First-principles data

r²SCAN gives K3Ta2AsS11 (Cc) a volume per atom of 25.6 Å³ per atom. Experiment gives it a volume of 24.22 Å³/atom (100 K, diffraction).

PBE+D3 predicts that YAu2 (I4/mmm) has a cell parameter a of 3.691 Å and a lattice parameter c of 8.989 Å. Experiment gives it a = 3.691, c = 8.959 Å (MoSi2 type).

PBE+D3 predicts that zabuyelite (lithium carbonate) (remark: of the electrons alone, at long wavelengths) has a refractive index n of 1.56 and a birefringence Δn of 0.156. In experiments on Li2CO3 (C2/c), the refractive index is 1.43 (monoclinic, at 589 nm, lower of two listed values).

LDA gives ytterbium(II) chloride (Pbca) a volume per atom of 22.5 Å³ per atom. Measurements on it find a volume of 25.61 Å³/atom (diffraction).

PBE predicts that Li2MoO3(TeO3) (P21/c) has a heat of formation of -1.80 eV/atom.

rev-vdW-DF2 gives TiRh (P4/mmm) a Ti spin moment of 0.00 μB.

vdW-DF3-opt2 predicts that europium hexaboride (Pm-3m) has a cell parameter a of 4.135 Å. Experiment gives it a = 4.178 Å (cubic, CsCl type).

QSGW with the vertex predicts that rock-salt NaF (Fm-3m) (on the r2SCAN structure) has a calculated Eg^dir of 13.07 eV. In the lab, NaF (Fm-3m) shows a band gap of 11.5 eV (approximate value).